Computed values

[r2SCAN+U+rVV10] yttrium manganese oxide (YMnO₃) [Cc, #9]: maximum local magnetic moment = 3.42 Bohr magnetons, Js = 0.82 T, magnitude of the spin polarisation of the Fermi-level density of states = 100 %, energy advantage of parallel spin alignment over the best alternative arrangement = 58 meV per magnetic atom; vs observed: YMnO3 (hexagonal ferroelectric, P63cm): ordered moment = 3 μB (for Mn, neutron diffraction); YMnO3 (hexagonal, P63cm): saturation moment per atom = 0.04 μB (in a saturating field, average per Mn over oxygen-deficient strained film on Al2O3 with coexisting ferromagnetic and antiferromagnetic regions, SQUID magnetometry)
[r2SCAN+rVV10] Pb3Eu2Te5 [I4/mmm] (remark: the magnetic order is undecided): maximum local magnetic moment = 6.89 Bohr magnetons, Js = 0.47 T, magnitude of the spin polarisation of the Fermi-level density of states = 74 %, energy advantage of parallel spin alignment over the best alternative arrangement = 0.0 meV per magnetic atom
[r2SCAN+rVV10] rhenium chloride (ReCl₅) [I4/m, #87]: maximum local magnetic moment = 1.07 Bohr magnetons, Js = 0.00 T, energy advantage of parallel spin alignment over the best alternative arrangement = -17.4 meV per magnetic atom
[DFT (PBE)] manganese ruthenium phosphide (Mn₂RuP₂) [P4₂/nmc, #137]: maximum local magnetic moment = 2.36 Bohr magnetons, Js = 0.90 T, magnitude of the spin polarisation of the Fermi-level density of states = 5 %, energy advantage of parallel spin alignment over the best alternative arrangement = 24 meV per magnetic atom
[r2SCAN meta-GGA] LiVI3 [R3c]: maximum local magnetic moment = 2.69 Bohr magnetons, Js = 0.23 T, energy advantage of parallel spin alignment over the best alternative arrangement = 4 meV per magnetic atom
[r2SCAN+rVV10] Mg3Mn2Cr2Se7 [C2/m]: maximum local magnetic moment = 4.35 Bohr magnetons, Js = 0.00 T, magnitude of the spin polarisation of the Fermi-level density of states = 0.0 %, energy advantage of parallel spin alignment over the best alternative arrangement = -22 meV per magnetic atom
[r2SCANh] potassium titanium manganese arsenide (K₄TiMn₂As₄) [I4̄2m, #121]: maximum local magnetic moment = 4.33 Bohr magnetons, Js = 0.00 T, energy advantage of parallel spin alignment over the best alternative arrangement = -27 meV per magnetic atom
[r2SCAN+rVV10] ReK₂Br₂Cl₄ [I4/m, #87]: maximum local magnetic moment = 1.82 Bohr magnetons, Js = 0.00 T, energy advantage of parallel spin alignment over the best alternative arrangement = -14 meV per magnetic atom
[r2SCAN meta-GGA] intermetallic TiFePt₂ [P4/mmm, #123]: maximum local magnetic moment = 2.86 Bohr magnetons, Js = 0.40 T, magnitude of the spin polarisation of the Fermi-level density of states = 53 %, energy advantage of parallel spin alignment over the best alternative arrangement = 43 meV per magnetic atom
[DFT (PBEsol)] Co8Ni12Cu3B6 [Fm-3m]: maximum local magnetic moment = 0.86 Bohr magnetons, Js = 0.39 T, magnitude of the spin polarisation of the Fermi-level density of states = 55 %, energy advantage of parallel spin alignment over the best alternative arrangement = 19 meV per magnetic atom
[r2SCAN+rVV10] lithium manganese vanadium oxide (LiMn₂VO₆) [R3, #146]: maximum local magnetic moment = 2.81 Bohr magnetons, Js = 1.01 T, energy advantage of parallel spin alignment over the best alternative arrangement = 17 meV per magnetic atom
[r2SCAN meta-GGA] NaFe2O4 [P2/m]: maximum local magnetic moment = 3.86 Bohr magnetons, Js = 0.00 T, energy advantage of parallel spin alignment over the best alternative arrangement = -56 meV per magnetic atom
[r2SCAN meta-GGA] Zr2Be3Zn [P63/mmc]: maximum local magnetic moment = 0.34 Bohr magnetons, Js = 0.00 T, magnitude of the spin polarisation of the Fermi-level density of states = 0.0 %, energy advantage of parallel spin alignment over the best alternative arrangement = -5 meV per magnetic atom
[r2SCAN+rVV10] NpAsTe [I4/mmm, #139]: maximum local magnetic moment = 3.62 Bohr magnetons, Js = 0.00 T, magnitude of the spin polarisation of the Fermi-level density of states = 0.0 %, energy advantage of parallel spin alignment over the best alternative arrangement = -5 meV per magnetic atom
[r2SCAN meta-GGA] chromium iron arsenide (CrFeAs) [Pnma, #62]: maximum local magnetic moment = 3.42 Bohr magnetons, Js = 0.27 T, magnitude of the spin polarisation of the Fermi-level density of states = 95 %, energy advantage of parallel spin alignment over the best alternative arrangement = -41.1 meV per magnetic atom; vs observed: CrFeAs (P-62m): ordered moment = 0.89 μB (single crystal, for Cr, 2.5 K, single-crystal neutron diffraction)
[r2SCAN meta-GGA] zirconium chromium phosphide (ZrCrP) [P4/nmm, #129]: maximum local magnetic moment = 2.51 Bohr magnetons, Js = 0.00 T, magnitude of the spin polarisation of the Fermi-level density of states = 0.0 %, energy advantage of parallel spin alignment over the best alternative arrangement = -285 meV per magnetic atom